Compound & Space group & System & Functional & Remark & Result & measured \\
\hline
TiMo & Cmmm, orthorhombic & uniaxially strained by -2.4% along [010], zero transverse strain & EAM (force field) & doubtful: it relaxed to a cell whose proportions differ from the given one's by over 8% & wavenumber of the lowest-lying optical phonon at the Brillouin zone centre (negative if imaginary) 126.7 cm⁻¹ & - \\
Mg$_2$CdZn$_3$O$_6$ & P3m1, trigonal & - & MACE-MPA-0 (machine-learned potential) & - & isotropic shear modulus μ (Hill approximation) 34.47 GPa; isotropic Young's modulus in the Voigt–Reuss–Hill (VRH) scheme 93.90 GPa; C$_{11}$ 162.8 GPa; C$_{12}$ 91.25 GPa; C$_{13}$ 84.45 GPa; C$_{33}$ 176.1 GPa & - \\
LaRh$_3$ & R$\bar{3}$m, rhombohedral & under 3 GPa & DFT (PBE) & - & density of states N(E) averaged over approximately E$_F$ ± 0.4 eV 0.917 states/eV per atom & - \\
η-AuSn4 & Ccce & - & DFT (PBEsol) & - & formation energy -0.1 eV per atom & AuSn4 (phase not stated): formation enthalpy = -9.25 kcal/mol (298.15 K) \\
SrHfTa$_2$O$_8$ & Cm, monoclinic & ε$_{biax}$ = -1.5% in the (001) plane & DFT (PBE) & - & harmonic mean of the directional hole effective masses 2.275 m₀ & - \\
KYCo2O6 & P4/mmm & - & DFT (PBEsol) & - & density of states N(E) averaged over approximately E$_F$ ± 0.2 eV 0.675 states/eV per atom; spin polarisation near the Fermi level -44.69 %; maximum local spin moment 1.365 μB & - \\
β-germanium nitride & - & uniaxial [0001] strain of -1% & PET-MAD-S 1.6 (machine-learned potential) & - & total energy per atom referenced to zero strain 1.603 meV/atom; uniaxial stress (tension positive) -4.035 GPa & - \\
ordered Al$_{0.75}$In$_{0.25}$P & P$\bar{4}$3m, cubic & uniaxial [001] strain of -0.5% & DFT (PBEsol) & without LO-TO splitting & top zone-centre optical mode 425 cm⁻¹ & - \\
HfSi$_4$C$_5$ & P3m1, trigonal & - & PET-OMAD-S (machine-learned potential) & - & C$_{11}$ 380.5 GPa; C$_{12}$ 107.4 GPa; C$_{13}$ 76.04 GPa; C$_{33}$ 435.8 GPa; C$_{44}$ -160.3 GPa & - \\
ScYAlN$_3$ & Imm2, orthorhombic & - & DFT (PBEsol) & - & harmonic mean of the directional hole effective masses 0.412 m₀ & - \\
IrGe & Pnma, orthorhombic & ε$_{biax}$ = +0.5% in the (001) plane & DFT (PBEsol) & - & cell volume per atom 16 Å3/atom & unstrained IrGe (Pnma): volume = 15.37 Å³/atom (diffraction) \\
RhCo$_3$ & P$\bar{6}$m2, hexagonal & - & r2SCAN meta-GGA & - & computed electronic band gap 0.0 eV & - \\
PtMoSe$_2$Te$_2$ & Pm, monoclinic & - & vdW-DF-cx & - & cell volume per atom 24 Å3/atom & - \\
HfZrO4 & Cmmm & - & rev-vdW-DF2 & - & computed electronic band gap 3.6 eV & - \\
SrCo$_2$As$_4$ & Fddd, orthorhombic & - & DFT (PBE) & - & formation energy -0.4 eV per atom & - \\
Cu2HgSiO4 & P-3m1 & - & r2SCAN meta-GGA & - & density of states N(E) averaged over approximately E$_F$ ± 0.2 eV 0.322 states/eV per atom; spin polarisation near the Fermi level -68.84 %; maximum local spin moment 0.170 μB & - \\
cadmium telluride & - & under 4 GPa & DFT (PBEsol) & doubtful & ε(0) 11 & CdTe (zincblende, F-43m) at ambient pressure: static permittivity = 10.2 (300 K) \\
Sr$_2$NbTiO$_6$ & P4/mmm, tetragonal & uniaxial [001] strain of -2% & optB86b-vdW & - & density of states N(E) averaged over approximately E$_F$ ± 0.2 eV 0.207 states/eV per atom & - \\
Y$_2$Ni$_8$GaAl & Cmmm, orthorhombic & - & PET-OMat-S (machine-learned potential) & - & bulk modulus B$_0$ 140 GPa & - \\
Nb$_5$Al$_2$C$_3$ & R$\bar{3}$m, rhombohedral & ε$_{biax}$ = +1.5% in the (0001) plane & DFT (PBEsol) & doubtful & total energy per atom referenced to zero strain 7.113 meV/atom & - \\
PbGeAs$_2$ & R3m, rhombohedral & - & DFT-LDA & - & cell volume per atom 29 Å3/atom & - \\
BaSrTi2O6 & P4mm & +1.5% biaxial strain in the (001) plane & rSCAN & - & computed electronic band gap 2.1 eV & Ba0.5Sr0.5TiO3 (alloy, Pm-3m): optical gap = 3.96 eV (film) \\
KInSe$_2$ & I$\bar{4}$2d, tetragonal & - & PW91 & - & computed E$_g$ (direct) 1.408 eV & KInSe2 (C2/c): optical gap = 2.71 eV (at an unstated temperature, from a Tauc plot of absorption, on a film) \\
LaYSe3 & P3m1 & on the lattice of LaYS3 & GW (G₀W₀@PBE) & - & computed electronic band gap 2.0 eV & - \\